Calculated properties

## GaAs (space group F-43m), constrained to the GaP lattice
GGA-PBE results
Poisson's ratio (Voigt–Reuss–Hill average): 0.318
vL (polycrystal): 5.376 km/s
aggregate shear-wave velocity VS: 2.778 km/s
θD from elastic constants: 336.5 K
expt.: unstrained GaAs (F-43m): Poisson's ratio 0.23, transverse speed of sound 3.35 km/s (single crystal, 300 K, piezoelectrically active shear mode); unstrained GaAs (cubic, F-43m): longitudinal speed of sound 5.2 km/s, Debye temperature 344 K

## rock-salt MgTe
PBE+SOC results
Poisson's ratio (Voigt–Reuss–Hill average): 0.229
vL (polycrystal): 4.285 km/s
aggregate shear-wave velocity VS: 2.542 km/s
θD from elastic constants: 280.5 K

## ZrSiO₄ (space group F-43m)
GGA-PBEsol results
Poisson's ratio (Voigt–Reuss–Hill average): 0.412
vL (polycrystal): 7.859 km/s
aggregate shear-wave velocity VS: 3.034 km/s
θD from elastic constants: 358.3 K
expt.: ZrSiO4 (phase not stated): Poisson's ratio 0.25 (298 K); ZrSiO4 (zircon, I41/amd): transverse speed of sound 4.828 km/s (single crystal, 298 K, Hill average from single-crystal elastic constants, ultrasonic pulse); ZrSiO4 (zircon, metamict): longitudinal speed of sound 8.308 km/s (single crystal, 298 K, metamict (radiation-damaged), Hill average from single-crystal elastic constants, ultrasonic pulse), Debye temperature 607.5 K (single crystal, 298 K, from elastic constants, metamict (radiation-damaged), another sample, Hill average, ultrasonic pulse)

## Sn3As4 (space group P-43m)
GGA-PBE results
Poisson's ratio (Voigt–Reuss–Hill average): 0.258
vL (polycrystal): 3.405 km/s
aggregate shear-wave velocity VS: 1.944 km/s
θD from elastic constants: 209.8 K

## CdZnAl4O8 (space group F-43m)
GGA-PBEsol results
Poisson's ratio (Voigt–Reuss–Hill average): 0.316
vL (polycrystal): 7.874 km/s
aggregate shear-wave velocity VS: 4.083 km/s
θD from elastic constants: 630.6 K

## β-GaN
r²SCAN results
Poisson's ratio (Voigt–Reuss–Hill average): 0.265
Vickers hardness HV from an empirical formula: 16.29 GPa
vL (polycrystal): 7.446 km/s
aggregate shear-wave velocity VS: 4.213 km/s
θD from elastic constants: 619.1 K
expt.: Knoop hardness 1830 kgf/mm², or 17.95 GPa (zincblende); GaN (P63mc): longitudinal speed of sound 7.8 km/s (from the single-crystal elastic constants), transverse speed of sound 4.44 km/s (from the single-crystal elastic constants), Debye temperature 600 K (298 K); GaN (wurtzite, P63mc): Poisson's ratio 0.23

## Cs₂ReCl₆ (space group Fm-3m)
DFT-LDA results
Poisson's ratio (Voigt–Reuss–Hill average): 0.278
vL (polycrystal): 2.836 km/s
aggregate shear-wave velocity VS: 1.571 km/s
θD from elastic constants: 175.2 K

## ZrV2 (space group Fd-3m), on the lattice of ZrFe2
GGA-PBEsol results
Poisson's ratio (Voigt–Reuss–Hill average): 0.426
vL (polycrystal): 6.236 km/s
aggregate shear-wave velocity VS: 2.237 km/s
θD from elastic constants: 315.3 K
expt.: unstrained ZrV2 (Laves phase, Fd-3m): Debye temperature 219 K (calorimetric)

## Mg3P (space group Pm-3m)
DFT-LDA results
Poisson's ratio (Voigt–Reuss–Hill average): 0.346
vL (polycrystal): 5.866 km/s
aggregate shear-wave velocity VS: 2.845 km/s
θD from elastic constants: 360.6 K

## vacancy-ordered double perovskite Rb₂SnCl₆
BLYP results
Poisson's ratio (Voigt–Reuss–Hill average): 0.296
vL (polycrystal): 2.409 km/s
aggregate shear-wave velocity VS: 1.296 km/s
θD from elastic constants: 133.6 K

## ZnTe (space group F-43m)
r²SCAN results
Poisson's ratio (Voigt–Reuss–Hill average): 0.278
vL (polycrystal): 3.861 km/s
aggregate shear-wave velocity VS: 2.140 km/s
θD from elastic constants: 232.8 K
expt.: Poisson's ratio 0.31, longitudinal speed of sound 3.8 km/s (298 K), Debye temperature 225 K (cubic, single crystal)

## cubic perovskite AgMgF₃
PBE+D3(BJ) results
Poisson's ratio (Voigt–Reuss–Hill average): 0.296
vL (polycrystal): 5.194 km/s
aggregate shear-wave velocity VS: 2.795 km/s
θD from elastic constants: 403.2 K

## galena (PbS)
r²SCAN results
Poisson's ratio (Voigt–Reuss–Hill average): 0.266
vL (polycrystal): 3.742 km/s
aggregate shear-wave velocity VS: 2.112 km/s
θD from elastic constants: 234.8 K
expt.: Poisson's ratio 0.28 (rock salt, ultrasonic sound velocity), longitudinal speed of sound 3460 m/s (NaCl type), transverse speed of sound 1900 m/s (300 K, ultrasonic pulse-echo), Debye temperature 227 K (cubic, single crystal)

## zinc-blende CdS (space group F-43m)
GGA-PBEsol results
Poisson's ratio (Voigt–Reuss–Hill average): 0.370
vL (polycrystal): 4.205 km/s
aggregate shear-wave velocity VS: 1.911 km/s
θD from elastic constants: 219.9 K
expt.: CdS (P63mc): Poisson's ratio 0.38, longitudinal speed of sound 4.5 km/s (300 K), transverse speed of sound 1.79 km/s; CdS (hexagonal, P63mc): Debye temperature 215 K

## Au (space group Fm-3m)
r²SCAN results
Poisson's ratio (Voigt–Reuss–Hill average): 0.440
vL (polycrystal): 3.115 km/s
aggregate shear-wave velocity VS: 1.019 km/s
θD from elastic constants: 132.8 K
expt.: Poisson's ratio 0.42, longitudinal speed of sound 3240 m/s (293 K, hard drawn), transverse speed of sound 1200 m/s, or 1.2 km/s (293 K, hard drawn), Debye temperature 162 K (fcc)

## Cs₂MoTlF₆ (space group Fm-3m)
GGA-PBE results
Poisson's ratio (Voigt–Reuss–Hill average): 0.353
vL (polycrystal): 2.941 km/s
aggregate shear-wave velocity VS: 1.401 km/s
θD from elastic constants: 167.8 K

## L12 Ti₃Au
GGA-PBE results
Poisson's ratio (Voigt–Reuss–Hill average): 0.395
vL (polycrystal): 4.578 km/s
aggregate shear-wave velocity VS: 1.911 km/s
θD from elastic constants: 250.7 K

## SnZrO3 (space group Pm-3m), at 5 GPa
r²SCAN results
Poisson's ratio (Voigt–Reuss–Hill average): 0.308
vL (polycrystal): 7.016 km/s
aggregate shear-wave velocity VS: 3.697 km/s
θD from elastic constants: 512.1 K

## CdS₂ (space group Pa-3), constrained to the ZnS₂ lattice
GGA-PBEsol results
Poisson's ratio (Voigt–Reuss–Hill average): 0.407
vL (polycrystal): 6.074 km/s
aggregate shear-wave velocity VS: 2.402 km/s
θD from elastic constants: 315.7 K

## L12 LaPb₃
GGA-PBE results
Poisson's ratio (Voigt–Reuss–Hill average): 0.319
vL (polycrystal): 2.668 km/s
aggregate shear-wave velocity VS: 1.375 km/s
θD from elastic constants: 146.2 K

## MoPtSi (space group F-43m)
GGA-PBE results
Poisson's ratio (Voigt–Reuss–Hill average): 0.487

## InSb (space group F-43m), on the lattice of GaSb
DFT-LDA results
Poisson's ratio (Voigt–Reuss–Hill average): 0.415
vL (polycrystal): 4.367 km/s
aggregate shear-wave velocity VS: 1.661 km/s
θD from elastic constants: 184.3 K
expt.: unstrained InSb (F-43m): Poisson's ratio 0.298 (isotropic average of measured elastic constants), longitudinal speed of sound 3.4 km/s, transverse speed of sound 1.91 km/s (293 K); unstrained InSb (zincblende, F-43m): Debye temperature 203 K (300 K)

## PtSTe (space group F-43m)
WC results
Poisson's ratio (Voigt–Reuss–Hill average): 0.309
vL (polycrystal): 3.108 km/s
aggregate shear-wave velocity VS: 1.635 km/s
θD from elastic constants: 187.2 K

## La3Pb (space group Pm-3m)
r²SCAN results
Poisson's ratio (Voigt–Reuss–Hill average): 0.287
vL (polycrystal): 2.991 km/s
aggregate shear-wave velocity VS: 1.635 km/s
θD from elastic constants: 169.5 K

## rock-salt CsF (space group Fm-3m)
GGA-PBEsol results
Poisson's ratio (Voigt–Reuss–Hill average): 0.316
vL (polycrystal): 2.920 km/s
aggregate shear-wave velocity VS: 1.514 km/s
θD from elastic constants: 169.4 K
expt.: Poisson's ratio 0.323 (NaCl structure, polycrystal, 298 K, Voigt-Reuss-Hill average of single-crystal constants, from single-crystal elastic constants), Debye temperature 245 K (from measurements near half the Debye temperature)

## cubic BaTiO3 (space group Pm-3m)
BLYP results
Poisson's ratio (Voigt–Reuss–Hill average): 0.234
vL (polycrystal): 7.038 km/s
aggregate shear-wave velocity VS: 4.146 km/s
θD from elastic constants: 575.0 K
expt.: BaTiO3 (P4mm): Poisson's ratio 0.34 (ceramic, 298 K, about 99% dense, ultrasonic), longitudinal speed of sound 5470 m/s (298 K, poled ceramic, along poling axis, constant D (piezoelectrically stiffened)), transverse speed of sound 3.03 km/s (293 K, sample density 5.5 g/cm3)

## half-Heusler YPdBi
r²SCAN results
Poisson's ratio (Voigt–Reuss–Hill average): 0.292
vL (polycrystal): 3.995 km/s
aggregate shear-wave velocity VS: 2.166 km/s
θD from elastic constants: 246.3 K

## antifluorite Mg₂C
GGA-PBEsol results
Poisson's ratio (Voigt–Reuss–Hill average): 0.162
vL (polycrystal): 9.021 km/s
aggregate shear-wave velocity VS: 5.732 km/s
θD from elastic constants: 792.5 K

## zinc-blende GaP
LAK results
Poisson's ratio (Voigt–Reuss–Hill average): 0.216
Vickers hardness HV from an empirical formula: 8.429 GPa
vL (polycrystal): 6.222 km/s
aggregate shear-wave velocity VS: 3.746 km/s
θD from elastic constants: 446.9 K
expt.: Poisson's ratio 0.31 (single crystal), Knoop hardness 9.45 GPa (25 g load, varies by ±1550 MPa with indenter orientation), longitudinal speed of sound 6.32 km/s (298 K), transverse speed of sound 3.75 km/s, Debye temperature 450 K (zincblende, 0 K)

## cubic SrHfO3 (space group Pm-3m)
GGA-PBEsol results
Poisson's ratio (Voigt–Reuss–Hill average): 0.248
vL (polycrystal): 6.504 km/s
aggregate shear-wave velocity VS: 3.763 km/s
θD from elastic constants: 518.8 K
expt.: SrHfO3 (orthorhombic perovskite, Pnma): longitudinal speed of sound 6118 m/s (ceramic, 298 K, 91% dense, ultrasonic pulse-echo), transverse speed of sound 3531 m/s (ceramic, 298 K, 91% dense, ultrasonic pulse-echo), Debye temperature 490 K (ceramic, from elastic constants, 91% dense, ultrasonic pulse-echo)

## sphalerite (ZnS)
GGA-PBE results
Poisson's ratio (Voigt–Reuss–Hill average): 0.292
vL (polycrystal): 5.295 km/s
aggregate shear-wave velocity VS: 2.868 km/s
θD from elastic constants: 349.8 K
expt.: Poisson's ratio 0.29 (sphalerite, CVD material), longitudinal speed of sound 5.51 km/s (β), transverse speed of sound 2.78 km/s (from the shear modulus and density), Debye temperature 330 K (cubic)

## laurite (RuS₂)
GGA-PBE results
Poisson's ratio (Voigt–Reuss–Hill average): 0.214
vL (polycrystal): 7.426 km/s
aggregate shear-wave velocity VS: 4.477 km/s
θD from elastic constants: 597.6 K